Calculations on RbAgF₃ (space group Pm-3m) (input structure: Cmmm, No. 65) with PBE yield a mean atomic volume of 17.6 Å³/atom. As measured, RbAgF3 (I4/mcm) has a volume of 16.94 Å³/atom (diffraction).